Calculated properties

We ran r2SCAN on Ag5TeSe6 [C2/m] and found that its atomic volume is 21.8 A^3/atom. When U2ZnRb2S6 [C2/m] is calculated with r2SCAN+rVV10, the atomic volume is 28.7 A^3/atom. We ran r2SCAN+U on barysilite (MnPb8Si6O21) and found that its atomic volume is 14.9 A^3/atom. In the lab, it shows a volume of 14.84 Å³/atom (diffraction). We ran r2SCAN on IrCoSrAs2 [I-4m2] and found that its atomic volume is 19.5 A^3/atom. When primitive tetragonal Rh4LuB4 is calculated with r2SCAN, the atomic volume is 11.4 A^3/atom. In experiments on Rh4LuB4 (Ccce), the volume is 11.36 Å³/atom (diffraction). We ran r2SCAN+rVV10 on SnIn4GeS8 [R3m] and found that its atomic volume is 24.2 A^3/atom. When Pt5Rh5Mo2 [C2/m] is calculated with r2SCAN, the atomic volume is 14.6 A^3/atom. When Na3YB2O6 [P2_1/c] is calculated with r2SCAN, the atomic volume is 12.1 A^3/atom. Experimentally, it has a volume of 12.17 Å³/atom (diffraction).